{"compound": "otavite (CdCO3)", "space_group": "#167", "measured": "volume 11.39 Å³/atom (diffraction)", "method": "SevenNet-l3i5+D3(BJ) (machine-learned potential)", "mean atomic volume [A^3/atom]": 11.8}